With PBEsol, we obtain for hcp Ru (P63/mmc) (at 3 GPa) a lattice constant a of 2.682 Å, a lattice constant c of 4.240 Å, a density of 12.71 g/cm³, a mean distance to the nearest neighbour of 2.625 Å, a shortest distance from Ru to its first shell of neighbours of 2.625 Å and a longest distance from Ru to its first shell of neighbours of 2.682 Å. Measurements on Ru (hcp, P63/mmc) at ambient pressure find a = 2.71 Å and a density of 12.37 g/cm³.
With PBEsol, we obtain for AlBP2 (R3m) (-0.5% biaxial strain in the (11-20) plane) a lattice constant a of 3.493 Å, a lattice constant c of 17.75 Å, a density of 2.639 g/cm³, a mean distance to the nearest neighbour of 2.068 Å, a shortest distance from B to its first shell of neighbours of 1.959 Å and a longest distance from B to its first shell of neighbours of 2.110 Å.
Calculations on rock-salt AgBr (at 6 GPa) with PBEsol yield a lattice constant a of 5.506 Å, a density of 7.473 g/cm³, a mean distance to the nearest neighbour of 2.753 Å, a shortest distance from Br to its first shell of neighbours of 2.753 Å, a longest distance from Br to its first shell of neighbours of 2.753 Å and a change in volume of -8.589 %. Experiment gives AgBr (Fm-3m) at ambient pressure a = 5.774 Å. Experiment gives AgBr (cubic, Fm-3m) at ambient pressure a density of 6473 kg/m³ (293 K).
Calculations on full-Heusler TiNi$_{2}$Sn with PBEsol yield a lattice constant a of 6.038 Å, a density of 8.567 g/cm³, a mean distance to the nearest neighbour of 2.615 Å, a shortest distance from Sn to its first shell of neighbours of 2.615 Å and a longest distance from Sn to its first shell of neighbours of 2.615 Å. In experiments on it, a = 6.09 Å (L2_1) and the density is 8.35 g/cm³ (AlCu2Mn type, powder, X-ray density).
With PBEsol, we obtain for alpha-quartz SiO$_{2}$ a lattice constant a of 4.958 Å, a lattice constant c of 5.452 Å, a density of 2.579 g/cm³, a mean distance to the nearest neighbour of 1.621 Å, a shortest distance from Si to its first shell of neighbours of 1.621 Å and a longest distance from Si to its first shell of neighbours of 1.625 Å. In experiments on it, a = 4.903, c = 5.393 Å (quartz) and the density is 2.649 g/cm³ (low-temperature quartz).
Calculations on cristobalite-type BPO$_{4}$ (+1% biaxial strain in the (110) plane) with r2SCAN yield a lattice constant a of 4.367 Å, a lattice constant c of 6.728 Å, a density of 2.738 g/cm³, a mean distance to the nearest neighbour of 1.476 Å and a strain normal to the (110) plane of -0.410 %. Experiment gives unstrained BPO4 (I-4) a density of 2.81 g/cm³. Experiment gives unstrained BPO4 (high-cristobalite type, I-4) a = 4.332, c = 6.64 Å (X-ray diffraction).
Calculations on half-Heusler YAuPb with PBEsol yield a lattice constant a of 6.736 Å, a density of 10.72 g/cm³ and a mean distance to the nearest neighbour of 2.917 Å. Experiment gives it a = 6.729 Å (quoted from the structure study of Marazza et al.).
Calculations on beta-Sn (I4$_{1}$/amd, No. 141) (+1% biaxial strain in the (001) plane) with PBEsol yield a lattice constant a of 5.887 Å, a lattice constant c of 3.142 Å, a density of 7.243 g/cm³, a mean distance to the nearest neighbour of 3.046 Å, a shortest distance from Sn to its first shell of neighbours of 3.046 Å and a longest distance from Sn to its first shell of neighbours of 3.142 Å. When unstrained Sn (A5, I41/amd) is measured, the density is 7.3 g/cm³ (298 K). When unstrained Sn (β, white, tetragonal, I41/amd) is measured, a = 5.831, c = 3.182 Å (293 K).
With PBEsol, we obtain for B2 ScCu a lattice constant a of 3.213 Å, a density of 5.433 g/cm³, a mean distance to the nearest neighbour of 2.782 Å and a mean distance from Sc to its 8 nearest neighbours of 2.782 Å. Experiment gives it a = 3.256 Å (diffraction).
Calculations on CaZn2Sb2 (P-3m1) (-1.5% biaxial strain in the (0001) plane) with r2SCAN yield a lattice constant a of 4.374 Å, a lattice constant c of 7.531 Å, a density of 5.513 g/cm³, a mean distance to the nearest neighbour of 2.769 Å, a shortest distance from Zn to its first shell of neighbours of 2.664 Å and a longest distance from Zn to its first shell of neighbours of 2.786 Å. Measurements on unstrained CaZn2Sb2 (trigonal CaAl2Si2 type, P-3m1) find a = 4.434, c = 7.449 Å (173 K, single crystal x-ray diffraction).
With PBEsol, we obtain for TiTaRuAl (P4mm, No. 99) a lattice constant a of 2.939 Å, a lattice constant c of 7.238 Å, a density of 9.478 g/cm³ and a mean distance to the nearest neighbour of 2.688 Å.
Calculations on CuAuSn (I4/mmm) with PBEsol yield a lattice constant a of 4.079 Å, a lattice constant c of 12.79 Å, a density of 11.84 g/cm³ and a mean distance to the nearest neighbour of 2.667 Å.